DFT results

compound	space group	case	functional	remark	result	expt.
GeSi2N4	P21/m	+2% biaxial strain in the (001) plane	r2SCAN	-	hole effective mass m$_h$* harmonically averaged over directions 1.074 mₑ	-
tantalum pentoxide	Pmmn	uniaxial [001] strain of +3%	GLLB-SC	-	hole effective mass m$_h$* harmonically averaged over directions 2.743 mₑ	-
GeHfO$_8$Si$_2$	I-4m2	-	PBEsol	-	hole effective mass m$_h$* harmonically averaged over directions 1.957 mₑ	-
Al$_2$B$_2$Se$_7$Sr	R32	-	r2SCAN	doubtful	hole effective mass m$_h$* harmonically averaged over directions 3.364 mₑ	-
AsMg$_2$PSr	P4mm	-	RPBE	-	hole effective mass m$_h$* harmonically averaged over directions 0.603 mₑ	-
Al$_3$AsSb$_2$	I-4m2	-	LDA	-	hole effective mass m$_h$* harmonically averaged over directions 0.184 mₑ; Voigt–Reuss–Hill shear modulus 32.36 GPa; Hill-averaged Young's modulus 82.55 GPa; stiffness matrix element C11 111.1 GPa; stiffness matrix element C12 26.90 GPa	-
Ba$_5$O$_6$Sn	-	two-dimensional (2D) nanosheet, with the lattice vectors of Pb$_5$SnO$_6$	PBE	doubtful: the gap is so narrow that the bands may be inverted	hole effective mass m$_h$* harmonically averaged over directions 2.653 mₑ	-
ScSi2NbO8	I-4m2	-	PBEsol	-	hole effective mass m$_h$* harmonically averaged over directions 2.462 mₑ	-
Ga6PAs5	Cm	-	PBE	-	hole effective mass m$_h$* harmonically averaged over directions 0.064 mₑ	-
3R-MoS2	R3m	-	PBE+D3(BJ)	-	hole effective mass m$_h$* harmonically averaged over directions 0.682 mₑ	MoS2 (2H, P63/mmc): hole mass = 0.8 m_e (in the basal plane, 20 K, ARPES)
GeHf$_5$N$_8$	Pm	-	optB86b-vdW	doubtful	hole effective mass m$_h$* harmonically averaged over directions 1.675 mₑ	-
rock-salt magnesium sulfide	Fm-3m	biaxially strained by +1% in the (001) plane	PBE	-	hole effective mass m$_h$* harmonically averaged over directions 0.522 mₑ	-